Formula & Space group & observed & Theory & Result \\
\hline
Rb$_2$PbF$_6$ & P6$_3$mc & - & HSE06 hybrid DFT & theoretical least direct gap 5.64 eV; theoretical band gap with spin-orbit coupling 5.62 eV \\
CuScS$_2$ & P3m1 & smallest direct gap = 2.3 eV (optical absorption) & HSE06 hybrid DFT & theoretical least direct gap 2.67 eV \\
BaCu2GeSe4 & I222 & BaCu2GeSe4 (P3121): band gap = 1.88 eV (powder) & r2SCAN meta-GGA & theoretical least direct gap 0.41 eV \\
Li$_3$InP$_2$ & I-42d & Li3InP2 (I41/acd): band gap = 1.99 eV (powder, UV-Vis reflectance) & r2SCAN meta-GGA & theoretical least direct gap 1.81 eV \\
Au$_3$ScCl$_6$ & R-3 & - & HSE06 hybrid DFT & theoretical least direct gap 2.81 eV; theoretical band gap with spin-orbit coupling 2.48 eV \\
Cs2KInCl6 & Fm-3m & - & HSE06 hybrid DFT & theoretical least direct gap 5.18 eV \\
MgGeO$_3$ ilmenite & - & MgGeO3 (Pbca): optical gap = 5.68 eV (polycrystal, 295 K, diffuse reflectance) & HSE06 hybrid DFT & theoretical least direct gap 6.08 eV \\
InGeTe3 & R-3 & - & r²SCAN+rVV10 & theoretical least direct gap 0.98 eV \\
BaIn$_2$Te$_4$ & I422 & - & HSE06 hybrid DFT & theoretical least direct gap 1.97 eV; density 5.42 g/cm³; energy above competing phases 17 meV/atom \\
LiAgI$_2$ & P4/mmm & - & HSE06 hybrid DFT & theoretical least direct gap 3.20 eV \\
Sb2Te3 & P-3m1 & - & HSE06 hybrid DFT & theoretical least direct gap 0.48 eV \\
WSi$_2$P$_4$ & P6$_3$/mmc & - & HSE06 hybrid DFT & theoretical least direct gap 0.76 eV \\
Rb$_2$LiSb & P6$_3$/mmc & - & r2SCAN meta-GGA & theoretical least direct gap 0.88 eV \\
MgIn2SnP4 & I-4 & - & HSE06 hybrid DFT & theoretical least direct gap 1.62 eV \\
PbSO$_4$ & P3$_2$21 & - & HSE06 hybrid DFT & theoretical least direct gap 6.04 eV \\
K2NaAlH6 & Fm-3m & - & HSE06 hybrid DFT & theoretical least direct gap 4.01 eV \\